{"formula": "AlBNP", "sg": "P3m1, trigonal", "xc": "DFT (PBE)", "remark": "without LO-TO splitting", "highest-frequency Γ mode without LO–TO splitting [cm⁻¹]": 826}
{"formula": "ordered Si₀.₅Ge₀.₅", "sg": "I-4m2, tetragonal", "expt.": "Si0.5Ge0.5 (diamond-type random alloy, Fd-3m): highest zone-centre phonon 490 cm⁻¹ (film, 300 K, Raman scattering)", "xc": "DFT (PBEsol)", "remark": "without LO-TO splitting", "highest-frequency Γ mode without LO–TO splitting [cm⁻¹]": 471}
{"formula": "TiAg", "sg": "P4/nmm, tetragonal", "case": "in the TiCu lattice", "xc": "DFT (PBEsol)", "remark": "without LO-TO splitting", "highest-frequency Γ mode without LO–TO splitting [cm⁻¹]": 361}
{"formula": "Co2PtPd3Ni6", "sg": "Pmm2", "xc": "EAM (force field)", "remark": "without LO-TO splitting", "highest-frequency Γ mode without LO–TO splitting [cm⁻¹]": 280}
{"formula": "fluorite-type CoSi₂", "sg": "Fm-3m, cubic", "case": "(111) biaxial strain, ε = -0.5%", "xc": "DFT (PBEsol)", "remark": "without LO-TO splitting", "highest-frequency Γ mode without LO–TO splitting [cm⁻¹]": 351}
{"formula": "TiSiO4", "sg": "Cmmm", "xc": "DFT (PBEsol)", "remark": "without LO-TO splitting", "highest-frequency Γ mode without LO–TO splitting [cm⁻¹]": 849}
{"formula": "NbW₂MoC₄", "sg": "Cmm2, orthorhombic", "xc": "MACE-MPA-0 (machine-learned potential)", "remark": "without LO-TO splitting", "highest-frequency Γ mode without LO–TO splitting [cm⁻¹]": 602}
{"formula": "CsLiMoS4", "sg": "F-43m", "xc": "DFT (PBEsol)", "remark": "without LO-TO splitting", "highest-frequency Γ mode without LO–TO splitting [cm⁻¹]": 498}
{"formula": "WGa2B2", "sg": "Imm2", "xc": "MACE-MPA-0 (machine-learned potential)", "remark": "without LO-TO splitting", "highest-frequency Γ mode without LO–TO splitting [cm⁻¹]": 684}
{"formula": "MnCo₃", "sg": "Pm-3m, cubic", "case": "in the TiCo₃ lattice", "xc": "MACE-MPA-0 (machine-learned potential)", "remark": "without LO-TO splitting", "highest-frequency Γ mode without LO–TO splitting [cm⁻¹]": 209}
{"formula": "VW₃", "sg": "Cmmm, orthorhombic", "xc": "PET-OMat-S (machine-learned potential)", "remark": "without LO-TO splitting", "highest-frequency Γ mode without LO–TO splitting [cm⁻¹]": 269}
{"formula": "Sn₂Si₃C₂Ge₃", "sg": "R3m, rhombohedral", "xc": "SevenNet-l3i5 (machine-learned potential)", "remark": "doubtful: it relaxed to a cell whose proportions differ from the given one's by over 8%; without LO-TO splitting", "highest-frequency Γ mode without LO–TO splitting [cm⁻¹]": 641}
{"formula": "ordered CdS₀.₅Se₀.₅", "sg": "P-6m2, hexagonal", "case": "(0001) biaxial strain, ε = -1.2%", "xc": "DFT (PBEsol)", "remark": "without LO-TO splitting", "highest-frequency Γ mode without LO–TO splitting [cm⁻¹]": 217}
{"formula": "HfWMo₂N₄", "sg": "P2/m, monoclinic", "xc": "PET-OMat-S (machine-learned potential)", "remark": "without LO-TO splitting", "highest-frequency Γ mode without LO–TO splitting [cm⁻¹]": 572}
{"formula": "alpha-quartz SiO₂", "sg": "P3₂21, trigonal", "case": "at 1.5 GPa", "expt.": "SiO2 (P3221) at ambient pressure: highest zone-centre phonon 1157 cm⁻¹ (1.5 K, infrared reflectivity fit)", "xc": "DFT (PBE)", "remark": "without LO-TO splitting", "highest-frequency Γ mode without LO–TO splitting [cm⁻¹]": 1123}
{"formula": "WC-type MoP", "case": "-2.4% biaxial (0001) strain at constant perpendicular cell length", "expt.": "unstrained MoP (P-6m2): highest zone-centre phonon 409 cm⁻¹ (single crystal, Raman at room temperature)", "xc": "PET-MAD-S 1.6 (machine-learned potential)", "remark": "without LO-TO splitting", "highest-frequency Γ mode without LO–TO splitting [cm⁻¹]": 386}
{"formula": "RuPd", "sg": "P4/mmm, tetragonal", "xc": "SevenNet-l3i5 (machine-learned potential)", "remark": "without LO-TO splitting", "highest-frequency Γ mode without LO–TO splitting [cm⁻¹]": 220}
{"formula": "gamma-TiAl", "case": "under uniaxial strain of +2% in the [100] direction, other dimensions fixed", "xc": "DFT (PBE)", "remark": "without LO-TO splitting", "highest-frequency Γ mode without LO–TO splitting [cm⁻¹]": 288}
{"formula": "MgCd3O4", "sg": "P3m1", "xc": "DFT (PBEsol)", "remark": "without LO-TO splitting", "highest-frequency Γ mode without LO–TO splitting [cm⁻¹]": 556}
{"formula": "Li₂Ba₂Cd₃Sn₃", "sg": "Cm, monoclinic", "xc": "PET-OMAD-S (machine-learned potential)", "remark": "without LO-TO splitting", "highest-frequency Γ mode without LO–TO splitting [cm⁻¹]": 392}
{"formula": "Li₂TaAsO₆", "sg": "R3, rhombohedral", "xc": "CHGNet 0.3.0+D3(BJ) (machine-learned potential)", "remark": "without LO-TO splitting", "highest-frequency Γ mode without LO–TO splitting [cm⁻¹]": 741}
{"formula": "Bi3InGa2N6", "sg": "P3m1", "xc": "PET-OMAD-S (machine-learned potential)", "remark": "without LO-TO splitting", "highest-frequency Γ mode without LO–TO splitting [cm⁻¹]": 614}
{"formula": "ordered InTe₀.₅Se₀.₅", "sg": "R3m, rhombohedral", "xc": "PET-MAD-S 1.6+D3(BJ) (machine-learned potential)", "remark": "without LO-TO splitting", "highest-frequency Γ mode without LO–TO splitting [cm⁻¹]": 218}
{"formula": "Ti2VCN2", "sg": "Imm2", "xc": "PET-OMAD-S (machine-learned potential)", "remark": "without LO-TO splitting", "highest-frequency Γ mode without LO–TO splitting [cm⁻¹]": 694}